Q: What does LDA (VWN) give for LiAsF6 (space group R-3)?
A: The calculated electronic band gap is 4.95 eV.

Task: estimate the DFT-LDA result for tetragonal Hf₃Zr₂N₅ (space group I4/mmm, #139) ([100]–[001] shear strain: +4.5%).
Answer: calculated electronic band gap 0.00 eV

Q: What does HSE give for rhombohedral Rb₄PtPdF₁₂ (space group R3̄m, #166)?
A: The calculated electronic band gap is 3.58 eV.

Q: What does GW (G0W0 from PBE) give for rock-salt barium sulfide?
A: The calculated electronic band gap is 3.53 eV.
Experiment gives it a band gap of 3.81 eV (an indirect gap, at an unstated temperature).

Q: What does r²SCAN give for a free-standing 2D crystal of GeSb₂Se₂Te₂?
A: The calculated electronic band gap is 0.80 eV.

Task: estimate the r²SCAN+rVV10 result for trigonal Ge₂SbGaS₅ (space group P3m1, #156).
Answer: calculated electronic band gap 0.27 eV

Task: estimate the PBE0 result for berndtite (tin disulfide) (space group P3̄m1, #164) (+1.6% biaxial strain parallel to (0001), zero out-of-plane strain).
Answer: calculated electronic band gap 2.58 eV
As measured, unstrained SnS2 (CdI2 type, berndtite, P-3m1) has a band gap of 2.2 eV.

Q: What does GGA-PBEsol give for Li6S2HCl (space group C2)?
A: The calculated electronic band gap is 3.15 eV.

Task: estimate the GW (G0W0 from LDA) result for B1 silver chloride (+1% biaxial strain parallel to (001), zero out-of-plane strain).
Answer: calculated electronic band gap 2.32 eV
Measurements on unstrained AgCl (rock-salt, Fm-3m) find a band gap of 3.2 eV (300 K, indirect).

Task: estimate the HSE06@PBE result for orthorhombic CsPbSnI₅ (space group Fmmm, #69).
Answer: calculated electronic band gap 2.40 eV

Task: estimate the HSE06@PBE result for PbZrO3 (space group P4mm) (+0.75% biaxial strain in the (001) plane).
Answer: calculated electronic band gap 3.16 eV

Q: What does GW (G0W0 from PBE) give for monoclinic YScGa₄N₆ (space group Cm, #8) (+1.6% (100) biaxial strain)?
A: The calculated electronic band gap is 3.53 eV.

Task: estimate the GGA-PBE result for cubic ScRuGe₂ (space group Fm3̄m, #225).
Answer: calculated electronic band gap 0.00 eV

Q: What does HSE03 give for a free-standing 2D crystal of Sn₂Ge₂SeTe₃ (both in-plane lattice constants changed by +0.8%)?
A: The calculated electronic band gap is 0.54 eV.

Q: What does GGA-PBEsol give for tetragonal cadmium gallium selenide (space group I4̄, #82) (constrained to the CdGa₂S₄ lattice)?
A: The calculated electronic band gap is 1.48 eV.
As measured, unstrained CdGa2Se4 (I-4) has a band gap of 2.43 eV.

Task: estimate the GGA-PBE result for trigonal InAl₂N₃ (space group P3m1, #156) (+3% uniaxial deformation along [112̄0], cell otherwise fixed).
Answer: calculated electronic band gap 1.01 eV

Q: What does DFT-LDA give for h-boron nitride (-1% (0001) biaxial strain)?
A: The calculated electronic band gap is 3.46 eV.
As measured, unstrained BN (hexagonal (h-BN), P63/mmc) has a band gap of 5.8 eV (reflection).

Q: What does HSE give for hexagonal Fe₂SbTe (space group P6̄m2, #187) (-0.8% [0001] uniaxial strain)?
A: The calculated electronic band gap is 0.00 eV.

Q: What does HSE give for cubic cesium auride (space group Pm3̄m, #221) (-2.25% uniaxial deformation along [111], cell otherwise fixed)?
A: The calculated electronic band gap is 0.90 eV.
Measurements on unstrained CsAu (Pm-3m) find an optical gap of 2.6 eV (optical absorption).

Q: What does HSE06@PBE give for a free-standing 2D crystal of Sb₂Se₂Te?
A: The calculated electronic band gap is 1.23 eV.

Task: estimate the GGA-PBE result for orthorhombic copper (space group Cmcm, #63).
Answer: calculated electronic band gap 0.00 eV
As measured, Cu (phase not stated) has a band gap of 0 eV (a metal, no gap).

Q: What does rSCAN give for hexagonal palladium silicide (space group P6₃/mmc, #194) (under 20 GPa pressure)?
A: The calculated electronic band gap is 0.00 eV.
Experiment gives Pd2Si (P-62m) at ambient pressure a band gap of 0 eV (a metal, no gap).

Q: What does GGA-PBEsol give for orthorhombic InGaAlSb₃ (space group Imm2, #44)?
A: The calculated electronic band gap is 0.18 eV.

Task: estimate the HSE06@PBE result for monoclinic In₆GaAlN₈ (space group Pm, #6) (under 6 GPa pressure).
Answer: calculated electronic band gap 1.07 eV

Q: What does GW (G0W0 from PBE) give for trigonal Li₂CuClBr₂ (space group P3m1, #156)?
A: The calculated electronic band gap is 3.54 eV.

Q: What does GGA-PBE give for tetragonal SrAg₂Si₂ (space group I4/mmm, #139) (under 4 GPa pressure)?
A: The calculated electronic band gap is 0.00 eV.

Q: What does r²SCAN+D3(BJ) give for orthorhombic In₃Na₅O₄ (space group Pmm2, #25)?
A: The calculated electronic band gap is 0.00 eV.

Q: What does HSE06@PBE give for cubic strontium stannate (space group Pm3̄m, #221)?
A: The calculated electronic band gap is 2.69 eV.
When SrSnO3 (perovskite, Pnma) is measured, the optical gap is 4.06 eV.

Task: estimate the HSE06@PBE result for sinoite (disilicon dinitride oxide) (+1% [001] uniaxial strain).
Answer: calculated electronic band gap 6.43 eV

Q: What does DFT-LDA give for stannite Cu₂HgGeS₄ (constrained to the Cu₂HgSnS₄ lattice)?
A: The calculated electronic band gap is 0.00 eV.
Experiment gives unstrained Cu2HgGeS4 (high-temperature orthorhombic, Pmn21) a band gap of 1.6 eV.

Q: What does HSE06@PBE give for monoclinic SnGeO₄ (space group P2₁/c, #14)?
A: The calculated electronic band gap is 2.44 eV.

Task: estimate the revPBE result for WBiI (space group P-6m2) (at 2 GPa).
Answer: calculated electronic band gap 0.00 eV